First-principles data

* SbGaSe₂Te in R3m, 2D sheet, 2L: PBE+D3(BJ) calculated band gap Eg 0.00 eV
* ZnPb3O4 in P4mm, In substituting for Pb (site 3 of 3), 8.33% In: r²SCAN net magnetic moment of the simulation cell (spin only) 1.001 μ_B, largest on-site spin moment 0.289 μ_B
* Si₆C₅Ge in P1, Bi_Ge center, 1 in every 4 substituted: GGA-PBEsol energy of substitution 3.15 eV
* Ga₃PAsSb in P3m1: MACE-MPA-0 (machine-learned potential) mean atomic volume 24.7 Å3/atom
* Cr₂Nb₂CN in P2₁/m, (010) surface, 4.6-Å-thick slab: r2SCAN+rVV10 (remark: doubtful) total magnetic moment per atom 0.38 μB/atom
* TlBi2 in P6/mmm, (11-20) surface, 14.4 Å film: r²SCAN E_vac − EF 3.89 eV
* NaLiSe in F-43m, (110) surface, 13.8 Å film: HSE06@PBE (remark: doubtful: the cells may differ in a second way, such as a distortion that only some of them made, so their differences needn't come from the stated change) ionisation energy 5.07 eV
* alpha-GeS, 2D sheet, 5L: PBE+rVV10L EA 3.66 eV; vs measured: GeS (Pnma): electron affinity = 4.11 eV (photoemission ionisation energy minus band gap)
* Mg2ZnO3 in C2/m: HSE06@PBE calculated lowest direct band-gap energy E_dir 4.912 eV
* GeSi4C in P3m1, As substituting for Ge, 1 in 4: RPBE DOS within ~0.4 eV of EF 0.154 states/eV per atom
* Janus PtSSe in P3m1, 2D sheet, 3L: PBE+D3(BJ) average distance from each atom to its closest neighbor 2.449 Å, distance between the outermost atomic planes 12.13 Å, average interlayer distance d 4.796 Å
* indium aluminum antimonide (In₂AlSb₃) in P3m1, (112̄0) surface, 6.8-Å-thick slab: PBE0@PBE calculated band gap Eg 1.21 eV
* Ti₂Te₂P in R3̄m: rev-vdW-DF2 formation energy from the elements -0.95 eV/atom
* In₂Pt₁₀AsP in Pmmm, neutral As_In center, 28-atom supercell: r2SCAN+rVV10 DOS within ~0.4 eV of EF 0.295 states/eV per atom
* gray antimony (Sb), neutral Nᵢ center, vs. pure elements, 32 atoms/cell: vdW-DF-C09 (remark: doubtful: it includes the strain energy of another functional's geometry) E_f 1.95 eV
* lithium fluoride (LiF), S_F center, 1 in every 27 substituted: WC (remark: doubtful: it includes the strain energy of another functional's geometry) energy of substitution 7.45 eV
* NiCoGeSi in Pmc2₁, (010) surface, 11.6-Å-thick slab: revPBE E_vac − EF 3.88 eV
* α-IrNa₂O₃: MS2 calculated band gap Eg 0.00 eV; vs measured: band gap = 0.34 eV (monoclinic layered honeycomb, single crystal, 130 K, angle-integrated photoemission with in-situ potassium deposition)
* tantalum niobium arsenide (TaNbAs₂) in Imm2: GGA-PBEsol Voigt–Reuss–Hill shear modulus 97.86 GPa, Young's modulus (Voigt–Reuss–Hill average) 249.5 GPa, Voigt-Reuss-Hill Poisson ratio ν_VRH 0.275, longitudinal sound velocity vl (polycrystalline) 5.537 km s⁻¹, transverse acoustic velocity vT in polycrystalline form 3.086 km s⁻¹, Debye temperature from elastic wave velocities 396.9 K
* hafnium tantalum carbide (HfTa₃C₄) in Pm3̄m, neutral V_C center (next to 2 Hf and 4 Ta), vs. pure elements, 32 atoms/cell: GGA-PBE E_f 0.75 eV
* Sc₂CO in R3̄m, (101̄0) surface, 3.7-Å-thick slab: r²SCAN average distance from each atom to its closest neighbor 2.093 Å, height difference between the highest and lowest nuclei in the film 4.352 Å, shortest interatomic contact 2.013 Å
* cotunnite-type BaH₂: r²SCAN formation energy from the elements -0.64 eV/atom; vs measured: formation enthalpy = -40.8 kcal/mol (298 K)
* tungsten molybdenum sulfide (W₂MoS₆) in Cm, 2D sheet, 2L: LDA (remark: doubtful) ionisation energy 5.48 eV
* cesium cadmium arsenide (CsCd₄As₃) in R3̄m, neutral V_Cd center (4-fold site), vs. pure elements, 32 atoms/cell: GGA-PBEsol E_f 1.06 eV
* SnGe2WO8 in Cmm2, Ga substituting for Ge (site 2 of 2), 1 in 4: GGA-PBE DOS within ~0.4 eV of EF 0.204 states/eV per atom
* MnRh intermetallic in Pm3̄m, (110) surface, 16.7-Å-thick slab: LDA E_vac − EF 5.01 eV
* Ga₂SbAs in P3m1, neutral V_As center (site 2 of 3), 36-atom supercell: GGA-PBE average nearest-neighbor outward relaxation at the defect site -0.245 Å, largest displacement of a host atom 1.056 Å
* cobalt manganese arsenide (CoMnAs₂) in Pmn2₁: GGA-PBE cell length a 3.458 Å, lattice parameter b 5.383 Å, c-axis lattice parameter 5.976 Å, ρ 7.874 g/cm³, average distance from each atom to its closest neighbor 2.345 Å, shortest interatomic contact 2.337 Å
* niobium tungsten telluride (NbWTe₄) in P6̄m2: LDA DOS within ~0.4 eV of EF 0.462 states/eV per atom
* molybdenum telluride (MoTe₂) in P2₁/m: LDA mean atomic volume 24.5 Å3/atom; vs measured: MoTe2 (P63/mmc): volume = 24.96 Å³/atom (diffraction)
* W₂GeSi₃, (010)-oriented film, ~12 Å slab cut parallel to the {110} planes of the tetragonal parent structure: r2SCAN+SOC E_vac − EF 4.33 eV
* indium gallium selenide (InGaSe₂) in P3m1: PBE+D3(BJ) cell length a 3.896 Å, c-axis lattice parameter 32.82 Å